DFT results

| Compound | Symmetry | Case | Functional | Remark | Result | expt. |
|---|---|---|---|---|---|---|
| rock-salt ZnO | Fm-3m | (001) surface, 6.4 Å film | GGA-PBE | doubtful: it includes the strain energy of another functional's geometry | E_surf 0.49 J m⁻² | - |
| SbI3ClF7 | P1 | - | PBEsol+D3 | doubtful | hole eff. mass (directional harmonic avg.) 4.022 m_0 | - |
| In2TeSe | R3m | two-dimensional (2D) nanosheet, 3 layers | PBE+D4 | - | hole eff. mass (directional harmonic avg.) 1.083 m_0 | - |
| hexagonal diamond Si | P63/mmc | (0001)-oriented surface, 19.1 Å film, hydrogen-capped | GGA-PBEsol | - | electron affinity 3.94 eV | - |
| α-B | - | (0001)-oriented surface, 8.3 Å film | DFT-LDA | - | electron work function 5.03 eV | B (amorphous): work function = 4.45 eV |
| fluorite-type Al2Cu | - | (110)-oriented surface, 4.0 Å film | PBEsol+D3(BJ) | - | electron work function 4.39 eV | - |
| Pb2ZrTiO6 | P4mm | Cl substituting for O (next to 1 Zr), 1 in 18 | GGA-PBEsol | doubtful | total spin moment per cell 0.222 μ_B; largest local spin magnetic moment μ_spin 0.058 μ_B | - |
| beta-Si3N4 | - | - | GGA-PBEsol | - | E_form -1.22 eV/atom | formation enthalpy = -828 kJ/mol (powder, 298.15 K, fluorine combustion calorimetry) |
| PdAuCuSn2 | P3m1 | (11-20) surface, 6.7 Å film | PET-OMAD-S (machine-learned potential) | - | E_surf 0.79 J m⁻² | - |
| Ba2AgAuBi2 | P-6m2 | (11-20)-oriented surface, 10.0 Å film | GGA-PBE | - | electron affinity 3.21 eV | - |
| NaLiCl2 | P4/mmm | - | PBE0@PBE | - | calculated band gap 7.67 eV | - |
| Ga2AlN3 | Cmc21 | neutral Vac_N center (site 3 of 3), 24-atom cell, from the pure elements | GGA-PBEsol | - | defect formation enthalpy ΔHf 4.15 eV | - |